DFT results

SrTiI2 (P-3m1)
functional: SevenNet-l3i5 (machine-learned potential)
G_Hill: 10.17 GPa
Young's modulus (Voigt–Reuss–Hill average): 26.97 GPa
elastic constant C11: 29.72 GPa
elastic constant C12: 17.55 GPa
elastic constant C13: 26.40 GPa
elastic constant C33: 54.41 GPa

zinc-blende GaSb (F-43m)
functional: GGA-PBE
G_Hill: 29.02 GPa
Young's modulus (Voigt–Reuss–Hill average): 71.85 GPa
elastic constant C11: 73.45 GPa
elastic constant C12: 31.82 GPa
elastic constant C44: 36.26 GPa
Poisson's ratio (Hill): 0.238
experiment: shear modulus = 35.4 GPa (zincblende, isotropic polycrystal average), Young's modulus = 85 GPa (polycrystal, 298 K), C11 = 88.38 GPa, C12 = 40.4 GPa (ZnS type, single crystal, adiabatic), C44 = 43.2 GPa (300 K), Poisson's ratio = 0.3 (sphalerite)

Rb2K2Se3S3 (Cm, monoclinic)
functional: PET-MAD-S 1.6 (machine-learned potential)
G_Hill: 8.67 GPa
Young's modulus (Voigt–Reuss–Hill average): 22.08 GPa
Poisson's ratio (Hill): 0.273
longitudinal sound velocity vl (polycrystalline): 2.991 km/s
transverse sound velocity vt of the polycrystalline aggregate: 1.671 km/s
elastic Debye temperature θD: 176.1 K

CuCr4VS8 (F-43m, cubic)
functional: SevenNet-l3i5 (machine-learned potential)
remark: not the ground state
G_Hill: 34.51 GPa
Young's modulus (Voigt–Reuss–Hill average): 91.76 GPa
elastic constant C11: 132.8 GPa
elastic constant C12: 68.08 GPa
elastic constant C44: 36.04 GPa
Poisson's ratio (Hill): 0.329